Calculated properties

cotunnite (PbCl2) (space group Pnma), (010) surface, 6.7 Å film
functional: PBE
remark: doubtful: it includes the strain energy of another functional's geometry
E_surf: 0.1 J/m^2

Ba3Zr2TiO9 (space group P-3m1)
functional: MACE-MPA-0+D3(BJ) (machine-learned potential)
formation energy per atom: -3.4 eV per atom

Al2BAs3 (space group P3m1), point defect Si_{As} (next to 1 B), site fraction 1/12
functional: PBE
a-axis length: 3.818 angstrom
lattice parameter c: 9.642 angstrom
mean shortest interatomic distance from the doping site: 2.005 angstrom
lattice volume change on a per-atom basis: -0.569 %

ordered Ge0.75Si0.25 (space group P3m1)
functional: PBEsol
computed largest energy gap near the Fermi level: 0.213 eV
computed E_gap (HOMO-LUMO): 0.213 eV

CdHgTe2 (space group R3m), neutral Hg vacancy, 28-atom cell, from the pure elements
functional: PBEsol
formation energy: 1.8 eV

LiMgZnMn3O8 (space group R3m)
functional: PBEsol
V/N: 10 Å³ per atom

Si2CGe (space group P3m1), point defect As_{Ge}, site fraction 1/9
functional: PBE
a-axis length: 3.468 angstrom
lattice parameter c: 5.943 angstrom
⟨d⟩ from the doped site to its 4 NNs: 2.346 angstrom
lattice volume change on a per-atom basis: 0.211 %

SrAg4Sb2 (space group R-3m), point defect Cd_{Ag} (14-fold site), Cd doping level: 6.25%
functional: PBEsol
D(E) averaged from about 0.4 eV below to about 0.4 eV above EF: 0.185 states/eV per atom

AgTaS3 (space group Cmcm)
functional: LDA
D(E) averaged from about 0.4 eV below to about 0.4 eV above EF: 0.070 states/eV per atom

1T-tantalum disulfide, nanosheet, thickness 1 layer
functional: LDA
cleavage energy: 0.3 J/m^2

YbBiSb (space group Amm2), (010) slab, 9.1 Å thin film
functional: PBE
remark: doubtful
D(E) averaged from about 0.2 eV below to about 0.2 eV above EF: 1.027 states/eV per atom

WTi3C4 (space group R-3m)
functional: MACE-MPA-0 (machine-learned potential)
formation energy per atom: -0.7 eV per atom

TiSnS4 (space group Imma), (110) slab, 12.5 Å thin film
functional: r2SCAN
electron affinity (EA): 5.5 eV

LuScSi2O7 (space group C2), point defect Cd_{Sc}, site fraction 1/4
functional: r2SCAN
remark: doubtful: it includes the strain energy of another functional's geometry
substitution energy: 8.7 eV

ordered Al0.6In0.4P0.6Sb0.4 (space group Cm)
functional: r2SCAN
average bond length from In to its 4 closest atoms: 2.602 angstrom
average bond length from Al to its 4 closest atoms: 2.542 angstrom

TaWMo2 (space group Cmm2), point defect Ti_{Ta}, Ti doping level: 25%
functional: PBE
a-axis length: 3.185 angstrom
lattice parameter b: 4.558 angstrom
lattice parameter c: 8.979 angstrom
⟨d⟩ from the doped site to its 8 NNs: 2.785 angstrom
lattice volume change on a per-atom basis: -0.689 %

NbW3Te8 (space group Pm)
functional: LDA
remark: doubtful: it includes the strain energy of another functional's geometry
formation energy per atom: -0.2 eV per atom

InGaAlAs3 (space group P3m1), (11-20) surface, 6.2 Å film
functional: HSE06
VBM depth below vacuum: 5.5 eV

In2AlAsSb2 (space group P3m1), S substituting for Sb (next to 1 Al and 3 In), 1 in 8
functional: PBEsol
substitution energy: -0.6 eV

spinel zinc gallate (space group Fd-3m), point defect Ga_{Zn}⁰, 28 atoms per supercell, pure elements as reference
functional: PET-OMat-S (machine-learned potential)
formation energy: 0.9 eV

MnCoB2 (space group Pmn2_1), (100) slab, 4.5 Å thin film
functional: PBE
⟨dNN⟩: 1.946 angstrom
z_max − z_min of the slab's atomic positions: 3.085 angstrom
closest atom–atom distance: 1.775 angstrom

TaW2N3 (space group P-6m2), (11-20) slab, 4.4 Å thin film
functional: rev-vdW-DF2
remark: doubtful: it includes the strain energy of another functional's geometry
E_surf: 2.7 J/m^2

Sn2Ge5Si5 (space group P1), point defect Sn_{Si}⁰ (site 1 of 5), 36 atoms per supercell
functional: PBE0
computed largest energy gap near the Fermi level: 1.306 eV
computed E_gap (HOMO-LUMO): 1.306 eV

ordered GaTe0.5Se0.5 (space group P3m1), nanosheet, thickness 1 layer
functional: HSE06@PBE
computed band gap Eg: 1.9 eV
measured: GaTe0.5Se0.5 (alloy, monoclinic, C2/m): band gap 1.8 eV (nanostructure, photoluminescence)